DFT results

| Formula | Space group | Case | Functional | Remark | Result | measured |
|---|---|---|---|---|---|---|
| MnFe<sub>4</sub>Si<sub>3</sub> | Amm2 | - | r2SCAN meta-GGA | the magnetic order is undecided | magnetic moment 1.31 μB per atom | MnFe4Si3 (alloy, P63/mcm): saturation moment per atom = 0.9523 μB (20 K, vibrating-sample magnetometry) |
| MnHfO<sub>3</sub> | R-3 | neutral vacancy on the O sublattice (VO), O-rich conditions | r2SCAN+U | - | formation energy 6.68 eV | - |
| GeSi<sub>4</sub>As | R-3m | - | r2SCAN+D4 | - | exfoliation energy 34.8 meV/Å²; exfoliation energy without the dispersion term 22.2 meV/Å² | - |
| zinc diphosphide (ZnP<sub>2</sub>) | P4<sub>1</sub>2<sub>1</sub>2 | - | r2SCAN, without spin-orbit coupling, averaged at 300 K | - | mean hole mass 0.61 mₑ | ZnP2 (P21/c): hole mass = 4.27 m_e (along a, exciton reflectivity and transmission spectra) |
| ordered Ti<sub>5</sub>Ge<sub>1.5</sub>Si<sub>1.5</sub> | P-62m | (10-12) slab | r2SCAN meta-GGA | - | work function 4.11 eV | - |
| Ba2Al2Se5 | Pbca | - | HSE06 hybrid DFT | - | calculated least direct gap 3.42 eV; calculated band gap with spin-orbit coupling 3.36 eV | - |
| Mg5Rh2Pd | P4mm | - | r2SCAN meta-GGA | - | density 5.45 g/cm³; energy above competing phases 8 meV/atom; cohesive energy 3.44 eV/atom; states at Fermi level 0.32 per eV per atom | - |
| Sc<sub>2</sub>Hf<sub>5</sub>Nb<sub>3</sub>C<sub>10</sub> | P2<sub>1</sub>/m | (301) slab | r2SCAN meta-GGA | - | surface energy 1.69 J/m² | - |